First-principles data

Formula  Space group  experimental value  Theory  Result
Ba₃GaS₄Cl  Pnma, No. 62  -  DFT-HSE06  calculated energy gap 4.19 eV
CsYMnTe₃  Cmcm, No. 63  -  r2SCAN+rVV10  ΔE_f -1.34 eV/atom
MnFe2S4  Fd-3m  -  DFT-r2SCAN  volumetric mass density 3.82 g/cm³; E_compound − E_competing phases 56 meV/atom; E_coh 4.14 eV/atom; D(E_F) 0.10 per eV per atom
CsCo2O4  I-4  -  r2SCAN+U  calculated E_g^dir 1.42 eV
Zr(OH)₄  Cmmm, No. 65  -  r2SCAN+D4  volume per atom 7.9 A^3/atom
Co2Ni2B  Ibam  -  DFT-r2SCAN  volumetric mass density 8.50 g/cm³; E_compound − E_competing phases 140 meV/atom; E_coh 5.02 eV/atom; D(E_F) 0.64 per eV per atom
NiCoO₃  R3̄, No. 148  -  r2SCAN+U  volumetric mass density 5.97 g/cm³
BaCu2F6  I422  -  DFT-HSE06  calculated energy gap 4.54 eV
Hf3Ni2Si3  Cmcm  volume 15.35 Å³/atom (diffraction)  DFT-r2SCAN  volume per atom 15.1 A^3/atom
Li₃Ga  Fm3̄m, No. 225  -  DFT-r2SCAN  ΔE_f -0.21 eV/atom
LiCaN  P4/nmm, No. 129  -  DFT-r2SCAN  volumetric mass density 2.84 g/cm³; E_coh 3.52 eV/atom
WCl₃  P6₃/mcm, No. 193  -  r2SCAN+U  volume per atom 27.7 A^3/atom